{"formula": "NbO2", "sg": "I41/a", "case": "(110)-oriented surface, 6.9 Å slab", "xc": "PW91", "electron work function [eV]": 3.76}
{"formula": "In2GaP3", "sg": "Imm2", "case": "(100) surface, 6.0 Å film", "xc": "DFT (LDA)", "electron affinity χ [eV]": 5.01}
{"formula": "antifluorite K2S", "measured": "volume = 33.65 Å³/atom (diffraction)", "xc": "MACE-MPA-0 (machine-learned potential)", "atomic volume [A^3/atom]": 34.9}
{"formula": "rock-salt ScBi", "sg": "Fm-3m", "xc": "DFT-PBE", "remark": "doubtful: it includes the strain energy of another functional's geometry", "E_form [eV/atom]": -0.68}